Computed values

rVV10 gives Sn5C4Ge in R3m a volume of 19.1 Å^3/atom.
MEAM (force field) gives Co7 Mn1 in P4/mmm a compression modulus of 192 GPa.
DFT-PBEsol gives CuIn2 in P-3m1 (at 1 GPa) (remark: without LO-TO splitting) an ω_max(Γ) of 185 cm^-1.
GFN1-xTB (tight binding) predicts that CaF2-type NiSi2 ((110) in-plane biaxial strain of -1.6%) has a volume of 14.9 Å^3/atom. Experiment gives unstrained NiSi2 (Fm-3m) a volume of 13.17 Å³/atom (diffraction).
DFT-r2SCAN gives monoclinic Ag2CO3 ((100) in-plane biaxial strain of +4.5%) a volume of 13.1 Å^3/atom. As measured, unstrained Ag2CO3 (P21/m) has a volume of 12.57 Å³/atom (diffraction).
DFT-PBE predicts that Ag1 Cr1 S2 in R3m (+1.5% [1-100] uniaxial strain, lateral dimensions fixed) has a net magnetization of 0.75 μB per atom.
DFT-PBEsol gives Hf1 Nb2 O8 Ti1 in Cmm2 a largest single-site spin moment (m_max) of 0.487 Bohr magnetons.
GFN1-xTB (tight binding) predicts that TaNbW2S8 in P-6m2 has a compression modulus of 59 GPa.
DFT-PBE gives In1 Ni2 Sb1 in Pmn21 a distance from Ni to its farthest first-shell neighbor of 2.948 Å.
DFT-r2SCAN gives Sc2TaVO8 in I-4 (-1.5% biaxial strain in the (001) plane) a calculated minimum direct energy gap of 2.916 eV.
DFT-PBE gives SiGe11 in P3m1 (+1.5% uniaxial strain along [11-20]) a volume of 23.8 Å^3/atom.
DFT-r2SCAN gives F6 Rb1 Sb1 in R-3 (remark: without LO-TO splitting) an ω_max(Γ) of 638 cm^-1.